PET-OMat-S (machine-learned potential) run on Cd₂SeTe (R3m, no. 160) finished: elastic constant C44 = 11.71 GPa, Poisson's ratio (Hill average) = 0.344, longitudinal speed of sound in a polycrystal = 3.268 km/s, transverse speed of sound in a polycrystal = 1.595 km/s, elastic Debye temperature = 166.2 K
SevenNet-0+D3(BJ) (machine-learned potential) run on LaScAl₂O₆ (I4̄2m, no. 121) finished: lowest optical phonon at the zone centre (negative if imaginary) = -185.3 cm⁻¹
HSE06@PBE run on Sn₃S₂Se (C2/m, no. 12), ε_[001] = +1%, uniaxial finished: computed band gap = 0.57 eV
PBE run on RbNaH₂ (P4/mmm, no. 123) finished: volume = 21.8 Å³ per atom
MACE-MPA-0 (machine-learned potential) run on Nb₂CSi (Pmmn, no. 59) (remark: without LO-TO splitting) finished: top optical phonon = 528 cm⁻¹
PET-OMat-S (machine-learned potential) run on RuCoNiSi₆ (I4mm, no. 107) finished: bulk modulus = 149 GPa
PET-OMat-S+D3(BJ) (machine-learned potential) run on Zn₄SSeTe₂ (P4̄2m, no. 111) finished: lowest optical phonon at the zone centre (negative if imaginary) = 52.84 cm⁻¹
PBE run on Hg (P6/mmm, no. 191) finished: density of states within about 0.2 eV of the Fermi level = 0.189 states/eV per atom, mean Fermi velocity = 11.40 10⁵ m/s
PBEsol run on La2V2O9 (C2/m) finished: mean distance from the V site to its 6 nearest neighbours = 1.885 Å
GW (G0W0@LDA) run on BaAlSiH (P3m1, no. 156), under biaxial strain of -2.4% in the (0001) plane, other dimensions fixed (remark: doubtful: the step to a band edge, which was taken from another method's bands, may not hold here) finished: computed band gap = 1.12 eV
r²SCAN run on Co₄GePt (P6̄m2, no. 187) finished: net moment = 1.18 μB per atom
vdW-DF2 run on chalcopyrite AgGaSe₂ finished: volume = 28.8 Å³ per atom [lab value: volume 24.26 Å³/atom (diffraction)]
r²SCAN run on Ba₂CaWO₆ (I4/m, no. 87), -4.5% (110) biaxial strain finished: computed band gap = 3.27 eV [lab value: unstrained Ba2CaWO6 (I4/m): optical gap 3.6 eV (at room temperature, from the onset of optical absorption)]
PBE run on Zr₅Bi₃P (P6₃/mcm, no. 193) finished: density = 9.141 g/cm³, mean distance to the nearest neighbour = 2.851 Å, lattice constant a = 8.675 Å, lattice constant c = 6.211 Å, mean distance from the P site to its 8 nearest neighbours = 2.730 Å
EAM (force field) run on Ni₂AuAg (P2/m, no. 10) (remark: without LO-TO splitting) finished: top optical phonon = 231 cm⁻¹
LDA run on Mn4SeTe3 (P4mm) finished: computed smallest direct gap = 0.585 eV
MACE-MPA-0 (machine-learned potential) run on MoNbWC3 (P3m1) finished: lowest optical phonon at the zone centre (negative if imaginary) = -74.79 cm⁻¹
MACE-MPA-0 (machine-learned potential) run on low-cristobalite GaPO₄ finished: energy of formation = -2.31 eV per atom [lab value: GaPO4 (trigonal, P3121): formation enthalpy -1413 kJ/mol]
optB86b-vdW run on Pb5C3Ge2 (P3m1), at 1.5 GPa finished: density of states within about 0.2 eV of the Fermi level = 0.210 states/eV per atom
GFN1-xTB (tight binding) run on NbPt₃S₆Se₂ (P2/m, no. 10), -1% (100) biaxial strain finished: density of states within about 0.4 eV of the Fermi level = 0.646 states/eV per atom, energy relative to the unstrained cell = 0.105 meV/atom, mean in-plane stress, positive in tension = -0.180 GPa
GLLB-SC run on Ga₄P₂AsSb (Pmm2, no. 25), -1% (100) biaxial strain finished: computed smallest direct gap = 0.842 eV
PBE0@PBE run on InGaSe₂ (R3m, no. 160), -0.8% (0001) biaxial strain finished: computed smallest direct gap = 1.508 eV
rSCAN run on TiZr2Al (Fm-3m), on the lattice of HfZr2Al finished: computed band gap = 0.00 eV
PET-OMat-S (machine-learned potential) run on L10 PdPt finished: shear modulus (Hill average) = 44.91 GPa, Young's modulus (Hill average) = 125.5 GPa, elastic constant C11 = 294.6 GPa, elastic constant C12 = 142.5 GPa, elastic constant C13 = 181.8 GPa, elastic constant C33 = 237.8 GPa
PBE run on SnGe₂O₆ (C2, no. 5), +2% (010) biaxial strain (remark: doubtful) finished: hole mass (harmonic mean over directions) = 5.269 m_e
SevenNet-l3i5 (machine-learned potential) run on ScVSiGe (Pmc2₁, no. 26) finished: energy of formation = -0.45 eV per atom
WC run on rock-salt YS (Fm3̄m, no. 225) finished: density of states within about 0.2 eV of the Fermi level = 0.444 states/eV per atom, mean Fermi velocity = 8.924 10⁵ m/s
GLLB-SC run on HgZnS2 (Cm), -0.8% biaxial strain in the (001) plane finished: hole mass (harmonic mean over directions) = 0.299 m_e
PBEsol run on InGaAl₄P₆ (C222, no. 21), ε_[010] = +1.5%, uniaxial finished: longest distance from In to its first shell of neighbours = 2.517 Å, mean transverse strain = -0.496 %
GW (G0W0@PBE) run on Pb₂HfTiS₆ (Amm2, no. 38) finished: computed smallest direct gap = 1.855 eV
r²SCAN run on FePt (Pm-3m) (remark: not the ground state; doubtful: it includes the strain energy of another functional's geometry) finished: energy of formation = -0.15 eV per atom [lab value: FePt (P4/mmm): formation enthalpy -46 kJ/mol (high-temperature direct synthesis calorimetry)]
TPSS run on PtPdNi₂Ge₄ (Pm, no. 6), -2% (001) biaxial strain finished: computed band gap = 0.00 eV